Simulation summary

At the PET-OMat-S (machine-learned potential) level, Cr4ZrMo3N8 [Cm] shows a volume of 9.5 Å³ per atom.
At the SevenNet-0+D3(BJ) (machine-learned potential) level, InTe [P-6m2] shows a volume of 35.4 Å³ per atom. As measured, InTe (Fm-3m) has a volume of 29.22 Å³/atom (diffraction).